Formula; Space group; Functional; Result; experimental value
orthorhombic Ag2GeSiTe4; #39; r2SCAN; "ρ 5.316 g/cm³; mean nearest-neighbor separation 2.638 Å; lattice parameter a 8.929 Å; b 9.040 Å; c 12.80 Å"; -
tetragonal Cu4Se3; #141; r2SCAN; "ρ 5.213 g/cm³; mean nearest-neighbor separation 2.305 Å; lattice parameter a 7.114 Å; c 12.36 Å; average distance from the Se site to its 4 nearest neighbors 2.358 Å"; -
monoclinic B6N5Sb; #8; PBEsol; "ρ 3.969 g/cm³; mean nearest-neighbor separation 1.575 Å; lattice parameter a 19.81 Å; b 2.566 Å; c 4.310 Å; conventional unit cell angle β 101.4 °"; -
NiMn; P4/mmm; PBEsol; "ρ 8.612 g/cm³; mean nearest-neighbor separation 2.478 Å; lattice parameter a 2.478 Å; c 3.569 Å; average distance from the Ni site to its 12 nearest neighbors 2.493 Å"; a = 2.61, c = 3.49 Å (diffraction)
C23H11F5Te2S2; P-1; rVV10; "ρ 2.213 g/cm³; mean nearest-neighbor separation 1.301 Å; b 10.65 Å; c 12.63 Å; average distance from the Te site to its 2 nearest neighbors 2.211 Å"; -
LiCrTe2; P-3m1; PBEsol; "ρ 5.881 g/cm³; mean nearest-neighbor separation 2.767 Å; lattice parameter a 3.989 Å; c 6.437 Å; average distance from the Te site to its 6 nearest neighbors 2.812 Å"; a = 3.967, c = 6.553 Å (4 K, time-of-flight neutron powder diffraction)
monoclinic NiZrSi3; #10; PBEsol; "ρ 5.270 g/cm³; mean nearest-neighbor separation 2.321 Å; lattice parameter a 3.872 Å; b 3.774 Å; c 10.29 Å; conventional unit cell angle β 100.8 °"; -
trigonal Zn5SrP4; #164; r2SCAN; "ρ 4.830 g/cm³; mean nearest-neighbor separation 2.512 Å; lattice parameter a 3.979 Å; c 13.50 Å; mean radius of the first coordination shell around the zinc site 2.524 Å"; -